Simulation summary

r²SCAN+U gives NiMg$_{3}$O$_{4}$ [I4/mmm, No. 139] a highest magnetic moment on any atom of 1.66 Bohr magnetons, a saturation magnetic polarisation J$_{s}$ of 0.00 T and an energy of the lowest non-ferromagnetic order relative to the ferromagnetic state of -93 meV per magnetic atom.

r²SCAN+rVV10 predicts that Bi16FeGe16Te47 [P1] (remark: the magnetic order is undecided) has a highest magnetic moment on any atom of 3.34 Bohr magnetons, a saturation magnetic polarisation J$_{s}$ of 0.02 T and an energy of the lowest non-ferromagnetic order relative to the ferromagnetic state of -1 meV per magnetic atom.

r²SCAN predicts that cubic quadruple perovskite Mn$_{7}$BiO$_{12}$ has a highest magnetic moment on any atom of 3.40 Bohr magnetons, a saturation magnetic polarisation J$_{s}$ of 1.58 T, a modulus of the electron spin polarization P(E$_{F}$) of 100 % and an energy of the lowest non-ferromagnetic order relative to the ferromagnetic state of 6 meV per magnetic atom.

r²SCAN gives rhombohedral copper(I) ferrite a highest magnetic moment on any atom of 3.86 Bohr magnetons, a saturation magnetic polarisation J$_{s}$ of 0.00 T and an energy of the lowest non-ferromagnetic order relative to the ferromagnetic state of -34 meV per magnetic atom. When it is measured, the ordered moment is 4.4 μB (delafosite, for Fe) and the saturation moment per atom is 1.25 μB (delafossite, rhombohedral, powder, in a saturating field, 8 K, pulsed-field magnetization).

B3LYP predicts that PdMg$_{26}$Se$_{27}$ [Fm$\bar{3}$m, No. 225] (remark: the magnetic order is undecided) has a highest magnetic moment on any atom of 0.99 Bohr magnetons and a saturation magnetic polarisation J$_{s}$ of 0.02 T.

r²SCAN predicts that Pd$_{15}$FeSe$_{32}$ [P$\bar{1}$, No. 2] (remark: the magnetic order is undecided) has a highest magnetic moment on any atom of 2.34 Bohr magnetons, a saturation magnetic polarisation J$_{s}$ of 0.02 T and an energy of the lowest non-ferromagnetic order relative to the ferromagnetic state of 1 meV per magnetic atom.

r²SCAN gives Al$_{3}$NiHf$_{2}$ [P6$_{3}$/mmc, No. 194] (remark: the magnetic order is undecided) a highest magnetic moment on any atom of 0.34 Bohr magnetons, a saturation magnetic polarisation J$_{s}$ of 0.16 T, a modulus of the electron spin polarization P(E$_{F}$) of 24 % and an energy of the lowest non-ferromagnetic order relative to the ferromagnetic state of 2 meV per magnetic atom.

r²SCAN gives Lu3In [P63/mmc] (remark: the magnetic order is undecided) a highest magnetic moment on any atom of 0.26 Bohr magnetons, a saturation magnetic polarisation J$_{s}$ of 0.14 T and a modulus of the electron spin polarization P(E$_{F}$) of 43 %.

r²SCAN+U gives Al$_{16}$Ni$_{7}$CaO$_{32}$ [Cm, No. 8] (remark: the magnetic order is undecided) a highest magnetic moment on any atom of 1.68 Bohr magnetons and a saturation magnetic polarisation J$_{s}$ of 0.00 T.

r²SCAN gives NiLaB$_{3}$O$_{7}$ [Cmme, No. 67] a highest magnetic moment on any atom of 1.63 Bohr magnetons, a saturation magnetic polarisation J$_{s}$ of 0.00 T and an energy of the lowest non-ferromagnetic order relative to the ferromagnetic state of -8 meV per magnetic atom.

r²SCAN gives CoYBa$_{2}$O$_{5}$ [P2$_{1}$/c, No. 14] a highest magnetic moment on any atom of 2.70 Bohr magnetons, a saturation magnetic polarisation J$_{s}$ of 0.00 T and an energy of the lowest non-ferromagnetic order relative to the ferromagnetic state of -5 meV per magnetic atom.

r²SCAN+rVV10 predicts that TiTe [P63/mmc] has a highest magnetic moment on any atom of 1.27 Bohr magnetons, a saturation magnetic polarisation J$_{s}$ of 0.00 T, a modulus of the electron spin polarization P(E$_{F}$) of 0.00 % and an energy of the lowest non-ferromagnetic order relative to the ferromagnetic state of -91 meV per magnetic atom.